DFT results

r2SCAN+rVV10 predicts that Zn4Re2Te5O26 (space group P-3) has a mean atomic volume of 12.2 Å³/atom. r²SCAN predicts that Tc2NiRu (space group #63) has a mean atomic volume of 13.0 Å³/atom. r²SCAN predicts that Hf3Os2AgBi (space group #129) has a mean atomic volume of 20.2 Å³/atom. r2SCAN+rVV10 gives Bi3SbS6 (space group P21/m) a mean atomic volume of 25.4 Å³/atom. r2SCAN+rVV10 predicts that KBa2AsO (space group #62) has a mean atomic volume of 28.4 Å³/atom. r2SCAN+U gives GdBi23Cu8O48 (space group C2) a mean atomic volume of 14.9 Å³/atom. r2SCAN+U gives FeCO3 (iron(II) carbonate) (space group #15) a mean atomic volume of 9.8 Å³/atom. Experimentally, FeCO3 (R-3c) has a volume of 9.75 Å³/atom (diffraction). r2SCAN+U predicts that BeTi16V7O40 (space group #1) has a mean atomic volume of 10.7 Å³/atom. HSEsol predicts that PbCu16Be7Ge7SiTe32 (space group #1) has a mean atomic volume of 25.3 Å³/atom. r²SCAN gives Hf26Ru27Cu (space group #221) (no spin) a mean atomic volume of 16.7 Å³/atom. HSE predicts that InAl4N5 (space group P21) has a mean atomic volume of 11.2 Å³/atom. r²SCAN predicts that Zr24Au10C12AsP (space group #11) has a mean atomic volume of 16.9 Å³/atom. r²SCAN gives Ce2Y (space group #191) a mean atomic volume of 31.6 Å³/atom. r2SCAN+U+rVV10 predicts that tausonite (strontium titanium trioxide) has a mean atomic volume of 11.9 Å³/atom. When SrTiO3 (Pm-3m) is measured, the volume is 11.85 Å³/atom (diffraction). r2SCAN+U predicts that Mg2VF6 (space group P42/mnm) has a mean atomic volume of 11.4 Å³/atom. r²SCAN predicts that SnIrI5 (space group P41) (no spin) has a mean atomic volume of 54.1 Å³/atom. r²SCAN gives orthorhombic lead bismuth niobate a mean atomic volume of 14.1 Å³/atom. In experiments on it, the volume is 13.79 Å³/atom (diffraction). HSE predicts that Fe2O3 (diiron trioxide) (space group #12) has a mean atomic volume of 11.0 Å³/atom. As measured, Fe2O3 (R-3c) has a volume of 10.06 Å³/atom (diffraction). r2SCAN+rVV10 predicts that Na3GeTe3 (space group #14) has a mean atomic volume of 31.1 Å³/atom. r²SCAN gives La2Ag2Bi2Ta3Sb3O22 (space group #195) a mean atomic volume of 13.1 Å³/atom. r²SCAN gives Rb3MnRh2Hf4O14 (space group #2) a mean atomic volume of 16.6 Å³/atom. r2SCAN+rVV10 predicts that GdFeSc30Te16S32 (space group #25) has a mean atomic volume of 24.9 Å³/atom. r²SCAN gives Zn2GaAsS2 (space group #44) a mean atomic volume of 20.6 Å³/atom. r²SCAN predicts that AgPO3 (silver(I) metaphosphate) (space group #15) has a mean atomic volume of 14.6 Å³/atom. Experimentally, AgPO3 (P21/c) has a volume of 13.11 Å³/atom (diffraction). r²SCAN gives Mn40Fe15B (space group #1) a mean atomic volume of 13.3 Å³/atom. r²SCAN predicts that HfTi2AlN (space group #63) has a mean atomic volume of 14.8 Å³/atom. r²SCAN gives VO(AsO4) (vanadyl arsenate) (space group #85) a mean atomic volume of 12.3 Å³/atom. In the lab, VO(AsO4) (P21/c) shows a volume of 11.92 Å³/atom (298 K, diffraction). r²SCAN predicts that MgMn2Fe4Sn6 (space group #65) has a mean atomic volume of 17.7 Å³/atom. r2SCAN+D4 predicts that FrLiAl4Sb2Te4 (space group #119) has a mean atomic volume of 32.1 Å³/atom. r2SCAN+rVV10 predicts that SrPbMo2O8 (space group #82) has a mean atomic volume of 14.5 Å³/atom. r²SCAN gives Sc5Hf6N12 (space group C2/m) a mean atomic volume of 11.8 Å³/atom. r²SCAN gives Bi2W4Se5S3Br3Cl3 (space group #143) a mean atomic volume of 26.4 Å³/atom.